First-principles data

r2SCAN predicts that B2CSe (I-42d) has an average volume per atom of 9.9 Å³/atom.
PBEsol gives ZnHfMg (P4/nmm, tetragonal) an electronic DOS in a window of about ±0.2 eV centered on the Fermi energy of 0.598 states/eV per atom.
PBEsol+DMFT gives Cr3Si-type PtNb3 a max. long-lived d moment (PM state) of 0.168 μB, an instantaneous d-shell moment (maximum over sites) of 1.738 μB and a quasiparticle mass enhancement factor m*/mb of 1.130.
r2SCAN gives Al3CoSc3Si2 (P-62m, hexagonal) a crystal density of 3.721 g/cm^3, an average nearest-neighbor distance ⟨dNN⟩ of 2.574 angstrom, an a-axis lattice constant of 6.561 angstrom, a lattice parameter c of 3.961 angstrom and a mean separation ⟨d⟩ between silicon and its 9 closest neighbors of 2.730 angstrom.
MACE-MPA-0 (machine-learned potential) gives Cd2PbSeTe2 (Cm, monoclinic) a formation energy from the elements of -0.43 eV atom⁻¹.
PBE0-1/3 gives SrB2ZrS3O3 (P1, triclinic) an average volume per atom of 16.6 Å³/atom.
PBEsol predicts that ordered Cd0.5Zn0.5Al2O4 (F-43m, cubic) has a Poisson's ratio (Voigt–Reuss–Hill average) of 0.316, an isotropic aggregate VP of 7.833 km s⁻¹, an isotropic aggregate VS of 4.064 km s⁻¹ and a ΘD (elastic) of 628.3 K.
MACE-MPA-0 (machine-learned potential) gives Zn3AuCu2Pd6 (Cmmm, orthorhombic) an isotropic aggregate VS of 1.959 km s⁻¹ and a ΘD (elastic) of 268.4 K.
TASK gives Zr2HfS2Se4 (P3m1, trigonal) a hole effective mass mh* harmonically averaged over directions of 0.331 m_e.
r2SCAN gives MnP-type WP an average volume per atom of 14.5 Å³/atom. In experiments on WP (Pnma), the volume is 14.39 Å³/atom (diffraction).
WC predicts that ZrTi3S8 (R-3m) (remark: doubtful: it includes the strain energy of another functional's geometry) has a formation energy from the elements of -1.50 eV atom⁻¹.
HSE06 predicts that InZr4B2Se (P-6m2, hexagonal) (remark: doubtful: it includes the strain energy of another functional's geometry) has a formation energy from the elements of -0.90 eV atom⁻¹.